Calculated properties

Crystal; Symmetry; Case; experiment; Method; Result
α-Ga2O3; R-3c; +2% biaxial strain in the (0001) plane; unstrained Ga2O3 (α (corundum type), R-3c): a = 4.979, c = 13.429 Å (297 K, X-ray diffraction), density = 6.4762 g/cm³ (297 K, X-ray density); PBEsol; "unit-cell edge length a 5.106 Å; cell length c 13.26 Å; density 6.238 g/cc; mean nearest-neighbour (NN) spacing 1.953 Å; minimum first-shell coordination distance d_min of O 1.953 Å; longest O–X distance (X = first-shell neighbor) 2.098 Å"
LaGaAs2; P3m1; P = 4 GPa; -; vdW-DF-C09; calculated E_gap 0.00 eV
InGa2AlO6; R3; +1% (0001) biaxial strain; -; GW (G₀W₀@PBE); calculated E_gap 3.78 eV
yttrium niobate (YNbO4); P-4m2; -; YNbO4 (C2/c): volume = 12.22 Å³/atom (diffraction); PBE; volume per atom 11.6 Å3/atom